HSE06 gives Pd13Te3 [Fd-3m, No. 227] a formation enthalpy of -0.4 eV/atom.

LAK predicts that a neutral Ca vacancy in Ca2BiTaO6 [R-3] (30-atom cell, from the pure elements) (remark: doubtful: it includes the strain energy of another functional's geometry) has a defect formation energy of 7.2 eV.

LDA gives the (101) surface of Ta3NbMn2 [P4/mmm] (11.7 Å film) a work function φ of 3.7 eV.

PBE0 predicts that the point defect Te_Ge in thortveitite-type scandium pyrogermanate (1 in 6) has a calculated width of the largest electronic gap close to E_F of 5.406 eV and a calculated ε(lowest unoccupied) − ε(highest occupied) of 5.406 eV.

PBEsol predicts that Ruddlesden-Popper strontium orthostannate [I4/mmm, No. 139] has a mean atomic volume of 15 Å³/atom.

r2SCAN gives the (0001) surface of Fe6Ga [R-3m, No. 166] (11.4 Å film) a N(E) within ~0.2 eV of E_F of 0.519 states/eV per atom, a spin polarization near the Fermi level of -32.83 % and a largest local magnetic moment (spin contribution) of 3.216 μB.

BEEF-vdW gives the (110) surface of Cs4CrTe4 [I-42m, No. 121] (5.3 Å film) (remark: doubtful: it includes the strain energy of another functional's geometry) a specific surface energy of 0.2 J/m².

r2SCAN predicts that the point defect Zn_Ga in Cu2InGaTe4 [I-42m, No. 121] (1 in 4) has a substitution energy E_sub of 0.0 eV.

LDA gives a (10-10) film of Zr6CO2 (about 15 Å thick (on the ordered crystal's own axes), with Se for the outermost O) a work function φ of 4.0 eV.

HSE06 predicts that the (0001) surface of In2Te [P-3m1] (16.6 Å film) has a N(E) within ~0.2 eV of E_F of 0.298 states/eV per atom.

r2SCAN gives rhombohedral tetracesium lead hexabromide a calculated width of the largest electronic gap close to E_F of 4.290 eV and a calculated ε(lowest unoccupied) − ε(highest occupied) of 4.290 eV. In the lab, it shows an optical gap of 3.9 eV (Pb2+ A-band transition energy).

r2SCAN gives the neutral point defect Zr_In in L21 ZrAu2In (32-atom cell, from the pure elements) a defect formation energy of 0.0 eV.

PBEsol predicts that the (11-20) surface of FrOsF6 [R-3, No. 148] (12.1 Å film) has a largest local magnetic moment (spin contribution) of 1.586 μB.

HSE06 predicts that the neutral point defect Bi_In in RbInBiH [R3m, No. 160] (32-atom cell) has a calculated ε(lowest unoccupied) − ε(highest occupied) of 0.000 eV.

HSE12s gives the (110) surface of RhPt [I4_1/amd, No. 141] (8.2 Å film) a work function φ of 4.6 eV.

PET-MAD-S 1.6 (machine-learned potential) gives the point defect Ge_In (site 2 of 6) in In6NP4As [P3m1, No. 156] (1 in 18) a substitution energy E_sub of 0.8 eV.

r2SCAN gives Nb6Mo5Ti [Immm, No. 71] a lattice parameter along the a axis of 4.555 angstrom, a lattice constant b of 6.463 angstrom, a unit cell dimension c of 13.69 angstrom, a mass per unit volume of 8.942 g cm⁻³, an average distance from each atom to its closest neighbor of 2.777 angstrom and an average distance between Mo and its 8 nearest neighbours of 2.789 angstrom.

PBEsol predicts that FrAsH [C2/m] has a Θ_D (elastic) of 111.5 K.

LDA predicts that Y10CdAg [I4/mmm, No. 139] has a mean atomic volume of 27 Å³/atom.

optB88-vdW predicts that the point defect Zn_Ge (6-fold site) in Ca3Mg4Ge4 [C2/m, No. 12] (1 in 12) has a N(E) within ~0.4 eV of E_F of 0.243 states/eV per atom.

LDA predicts that BaY2O2 [I4/mmm, No. 139] has a minimum optical phonon frequency ω_min at the Γ point (imaginary modes negative) of 37.75 cm-1.

TPSS gives the (110) surface of MgS2 [Pa-3, No. 205] (8.6 Å film) (remark: doubtful: it includes the strain energy of another functional's geometry) a specific surface energy of 0.8 J/m².

PBEsol gives the neutral point defect Al_Si in PtAl4Si [R-3m, No. 166] (24-atom cell) (remark: doubtful) a N(E) within ~0.4 eV of E_F of 0.338 states/eV per atom.

r2SCAN+D3(BJ)-ATM gives the (11-20) surface of cadmium sulfide [R3m, No. 160] (6.2 Å film) a specific surface energy of 0.6 J/m².